Within GW (G0W0@r2SCAN), hexagonal ZnTe [No. 186] (+2.4% equibiaxial strain in (0001)) is found to have a theoretical smallest valence-to-conduction band gap at the same k-point of 2.254 eV. Measurements on ZnTe (P63mc) find a band gap of 2.3 eV (nanostructure, micro-photoluminescence of single nanowires at room temperature).

Within r²SCAN, Pt9CoMn2 [No. 164] (remark: not the ground state) is found to have a ΔEf of -0.38 eV atom⁻¹.

Within PBEsol+D4, H3SBr [No. 160] (uniaxially strained by -3% along [1-100]) is found to have a cell volume per atom of 14.3 Å³/atom.

Within HSE06, CuMg3Zn2 [Amm2] (on the lattice of AgMg3Zn2) is found to have a lowest q = 0 optical phonon frequency ν_opt (minus sign if imaginary) of 66.29 1/cm.

SnZn2AuSr [No. 107] was studied in AM05, where its cell volume per atom equals 22.2 Å³/atom.

Ag3CrS4 [No. 215] (fixed CrAg3Se4 cell) was studied in PBEsol+SOC, where its theoretical band gap equals 0.00 eV.

Fe2WZr [No. 123] was studied in rSCAN, where its theoretical band gap equals 0.00 eV.

HfGeO4 [No. 47] was studied in LDA, where its ΔEf equals -2.91 eV atom⁻¹.